{"compound": "rhombohedral MoVTaC2", "space_group": "R3m", "system": "+1.5% uniaxial strain along [1-100]", "method": "DFT-PBE", "DOS within ~0.2 eV of EF [states/eV per atom]": 0.664, "elastic strain energy [meV per atom]": 2.635, "uniaxial stress (+ tensile, − compressive) [GPa]": 4.956}
{"compound": "monoclinic Co3Li4OF8", "space_group": "Cm", "system": "+1% biaxial strain in the (100) plane", "method": "DFT-PBEsol", "volume per atom [Å3/atom]": 9.4}
{"compound": "monoclinic GeCSe4", "space_group": "C2/m", "system": "at 3 GPa", "method": "DFT-PBEsol", "longest Se–neighbour distance in the first coordination sphere [Å]": 2.599, "volumetric change [%]": -16.26}
{"compound": "tetragonal PbZnO2", "space_group": "P4mm", "system": "-1% uniaxial strain along [100]", "method": "rev-vdW-DF2", "volume per atom [Å3/atom]": 16.4}
{"compound": "orthorhombic AlBa3As3", "space_group": "Cmce", "system": "+1.5% biaxial strain in the (001) plane", "method": "DFT-PBEsol", "reciprocal of the direction-averaged inverse hole effective mass [m0]": 0.956, "elastic strain energy [meV per atom]": 3.633, "mean biaxial stress (tension positive) [GPa]": 1.194}
{"compound": "tetragonal ordered Hf0.5Ti0.5O2", "space_group": "I-4m2", "system": "+1.5% biaxial strain in the (110) plane, other dimensions held", "experimental value": "Hf0.5Ti0.5O2 (orthorhombic, Pbcn): optical gap = 3.42 eV (film, as deposited, indirect allowed transition, XPS Hf:Ti 0.48:0.52, optical absorption)", "method": "SCAN", "calculated band-gap energy [eV]": 2.65}
{"compound": "monoclinic Al6Co2RhRu3", "space_group": "Cm", "system": "-3.6% biaxial strain in the (001) plane", "method": "DFT-PBEsol", "longest Co–neighbour distance in the first coordination sphere [Å]": 2.543, "out-of-plane strain ε⊥ for the (001) orientation [%]": 2.383}
{"compound": "PdPt5", "space_group": "P-6m2", "method": "DFT-PBE", "volume per atom [Å3/atom]": 15.7}
{"compound": "Cu3In", "space_group": "P-3m1", "system": "at 6 GPa", "method": "PW91", "remark": "doubtful", "DOS within ~0.2 eV of EF [states/eV per atom]": 0.292}
{"compound": "BiSbSe2Te", "space_group": "R3m", "method": "optB88-vdW", "elastic stiffness coefficient c33 [GPa]": 40.18, "elastic stiffness coefficient c44 [GPa]": 22.89}
{"compound": "zinc-blende ZnSe", "space_group": "F-43m", "system": "+3% biaxial strain in the (001) plane", "experimental value": "unstrained ZnSe (zinc blende, F-43m): highest zone-centre phonon = 205 cm⁻¹ (powder, 300 K, Raman scattering)", "method": "MACE-MPA-0 (machine-learned potential)", "remark": "without LO-TO splitting", "highest optical phonon frequency at Γ [cm^-1]": 184}
{"compound": "hexagonal SnIn2CuO6", "space_group": "P-6m2", "system": "at 20 GPa", "method": "PET-OMat-S (machine-learned potential)", "volume per atom [Å3/atom]": 11.6}